Computed values

When InAlBSb3 (Cm) is calculated with PET-MAD-S 1.6 (machine-learned potential) (remark: without LO-TO splitting), the top zone-centre optical mode is 531 cm⁻¹. When BaFeTeO6 (P312) is calculated with SevenNet-l3i5 (machine-learned potential) (remark: without LO-TO splitting), the top zone-centre optical mode is 624 cm⁻¹. We ran HSE06 on NbWAl (Cmcm) (remark: without LO-TO splitting) and found that its top zone-centre optical mode is 341 cm⁻¹. When Li2BaSnO4 (I-42m) is calculated with PBEsol (remark: without LO-TO splitting), the top zone-centre optical mode is 618 cm⁻¹. We ran PBEsol on NaAlTe2 (R-3m) (remark: without LO-TO splitting) and found that its top zone-centre optical mode is 314 cm⁻¹. When Sb3AlSe2S2Te2 (Cm) is calculated with PET-OMat-S+D3(BJ) (machine-learned potential) (remark: without LO-TO splitting), the top zone-centre optical mode is 333 cm⁻¹. We ran r2SCAN on RhCo4 (R-3m) (remark: without LO-TO splitting) and found that its top zone-centre optical mode is 286 cm⁻¹. We ran PBEsol on BaCu4As2 (Cmmm) (remark: without LO-TO splitting) and found that its top zone-centre optical mode is 254 cm⁻¹. When SrCa3Cu (Pm-3m) is calculated with PBEsol (remark: without LO-TO splitting), the top zone-centre optical mode is 204 cm⁻¹. When La3AuGa2 (P4/mmm) is calculated with PBEsol (remark: without LO-TO splitting), the top zone-centre optical mode is 132 cm⁻¹. We ran r2SCAN on Pb4SSe2Te (R3m) (at 1.5 GPa) (remark: without LO-TO splitting) and found that its top zone-centre optical mode is 205 cm⁻¹. We ran r2SCAN+D3(BJ) on NaLiCuPS4 (I-4) (under biaxial strain of -0.8% in the (001) plane) (remark: without LO-TO splitting) and found that its top zone-centre optical mode is 533 cm⁻¹. When NbO (R-3m) is calculated with r2SCAN (remark: without LO-TO splitting), the top zone-centre optical mode is 409 cm⁻¹. When vacancy-ordered double perovskite Rb2SnCl6 (Fm-3m) (+2% uniaxial strain along [001], other dimensions held) is calculated with PBEsol (remark: without LO-TO splitting), the top zone-centre optical mode is 300 cm⁻¹. In experiments on Rb2SnCl6 (Fm-3m), the highest zone-centre phonon is 318 cm⁻¹ (at room temperature, by Raman spectroscopy, on small crystals). We ran HSE06 on NaRuF6 (R-3) (-0.5% biaxial strain in the (0001) plane) (remark: doubtful: it relaxed to a cell whose proportions differ from the given one's by over 8%; without LO-TO splitting) and found that its top zone-centre optical mode is 687 cm⁻¹. We ran HSE06 on K2Pd3Se4 (Fmmm) (remark: without LO-TO splitting) and found that its top zone-centre optical mode is 257 cm⁻¹. When Nb2FeMn (Fm-3m) is calculated with MACE-MPA-0 (machine-learned potential) (remark: without LO-TO splitting), the top zone-centre optical mode is 213 cm⁻¹. When MgTi2O5 (Cmcm) is calculated with PET-OMat-S (machine-learned potential) (remark: without LO-TO splitting), the top zone-centre optical mode is 966 cm⁻¹. Experiment gives it a highest zone-centre phonon of 784 cm⁻¹ (at room temperature, by Raman spectroscopy, on a powder). When In6N2P2SbAs (P1) is calculated with PBEsol (remark: without LO-TO splitting), the top zone-centre optical mode is 504 cm⁻¹. We ran r2SCAN on HgInPTe (R3m) (remark: without LO-TO splitting) and found that its top zone-centre optical mode is 292 cm⁻¹. We ran HSE06 on rutile VO2 (P42/mnm) (at 4.5 GPa) (remark: without LO-TO splitting) and found that its top zone-centre optical mode is 839 cm⁻¹. In experiments on VO2 (low-temperature phase, P21/c) at ambient pressure, the highest zone-centre phonon is 710 cm⁻¹ (infrared-active, E perpendicular to a_m, infrared spectroscopy). When L12-ordered CoPt3 is calculated with PBEsol (remark: without LO-TO splitting), the top zone-centre optical mode is 205 cm⁻¹. When CsAlS2 (C2/c) (+2.4% strain along the [010] axis, no transverse cell relaxation) is calculated with r2SCAN (remark: without LO-TO splitting), the top zone-centre optical mode is 524 cm⁻¹. We ran r2SCAN+D3(BJ) on ordered Hf0.5Ti0.5Te2 (P2/m) (at 1.5 GPa) (remark: without LO-TO splitting) and found that its top zone-centre optical mode is 255 cm⁻¹. When Mg3Zn2Te5 (I-4m2) (+0.75% uniaxial strain along [001]) is calculated with r2SCAN (remark: without LO-TO splitting), the top zone-centre optical mode is 299 cm⁻¹. We ran PBEsol on rock-salt GaP (Fm-3m) (remark: without LO-TO splitting) and found that its top zone-centre optical mode is 163 cm⁻¹. Experimentally, GaP (zincblende, F-43m) has a highest zone-centre phonon of 365 cm⁻¹ (quoted experimental phonon frequency). We ran rVV10 on Al2Se2S (Cm) (keeping the Ga2Se2S lattice) (remark: without LO-TO splitting) and found that its top zone-centre optical mode is 419 cm⁻¹. When LaYSnSe (R3m) is calculated with PET-MAD-S 1.6 (machine-learned potential) (remark: without LO-TO splitting), the top zone-centre optical mode is 162 cm⁻¹. We ran rVV10 on SBr (Aea2) (at 4 GPa) (remark: without LO-TO splitting) and found that its top zone-centre optical mode is 522 cm⁻¹. We ran PBEsol on BaV2PdO8 (P-3) (remark: without LO-TO splitting) and found that its top zone-centre optical mode is 930 cm⁻¹. When Co3N (P-6m2) is calculated with PET-OMat-S (machine-learned potential) (remark: without LO-TO splitting), the top zone-centre optical mode is 489 cm⁻¹. When HfTi5C6 (P-3m1) is calculated with PBEsol (remark: without LO-TO splitting), the top zone-centre optical mode is 723 cm⁻¹.